Computed values

Li4NCl in R-3m by PBEsol -> stiffness matrix element C33 76.03 GPa, stiffness matrix element C44 27.76 GPa
IrNi3Si4 in Pm, +1.5% biaxial strain in the (010) plane by LDA -> electronic density of states near the Fermi level (within about 0.2 eV) 0.273 states/eV per atom
hexagonal tungsten mononitride in P6<sub>3</sub>mc, +3% biaxial strain in the (0001) plane by PBEsol -> cell parameter a 2.973 Å, c-axis length 6.273 Å, density 13.68 g/cm^3, mean nearest-neighbour distance 1.976 Å, minimum first-shell distance around N 1.976 Å, maximum distance from N to its first-shell neighbors 2.072 Å; vs experimental value: unstrained WN (phase not stated): density = 15940 kg/m³
monoclinic ordered Ga<sub>0.25</sub>Al<sub>0.75</sub>N in Cc by PBE0@PBE -> theoretical minimum vertical band gap 5.181 eV; vs experimental value: Ga0.25Al0.75N (alloy, wurtzite, P63mc): band gap = 5.25 eV (film, 300 K, deep-UV photoluminescence)
orthorhombic Ga3 Ge2 Ni5 in Cmcm by PBE -> volume per atom 13.2 Å³/atom
tetragonal Al1 Cu1 in P4/mmm, +0.75% biaxial strain in the (001) plane by r2SCAN -> theoretical band gap 0.00 eV; vs experimental value: unstrained Al1 Cu1 (C2/m): band gap = 0 eV (metallic, no gap)
rhombohedral Al2 Ga1 O6 Sc1 in R3, +1.5% biaxial strain in the (0001) plane by PBE -> strain along the (0001) plane normal -0.967 %
tetragonal Au2 Li1 Sb2 in I4/mmm, at 0.5 GPa by PBE (remark: doubtful) -> c-axis length 12.05 Å
tetragonal ordered AlAs<sub>0.25</sub>Sb<sub>0.75</sub> in I-42m, +2.4% biaxial strain in the (001) plane by PBE0@PBE -> theoretical band gap 1.97 eV
tetragonal germania in I-4m2, +1% biaxial strain in the (100) plane by LDA -> strain energy E<sub>s</sub> 0.466 meV/atom, average in-plane normal stress (+ tensile, − compressive) 0.392 GPa
wurtzite zinc sulphide in P6<sub>3</sub>mc, +1.2% shear strain between [11-20] and [1-100] by PBE0@PBE -> theoretical band gap 3.93 eV; vs experimental value: unstrained ZnS (2H, P63mc): band gap = 3.91 eV (2 K, gap at Gamma)
zinc-blende Si<sub>0.5</sub>Ge<sub>0.5</sub>, +0.75% biaxial strain in the (001) plane by PBE0@PBE -> theoretical band gap 1.55 eV; vs experimental value: Si0.5Ge0.5 (alloy, amorphous): optical gap = 1.45 eV (film, hydrogenated a-Si,Ge:H, about 50 at.% Ge, glow discharge, Tauc plot)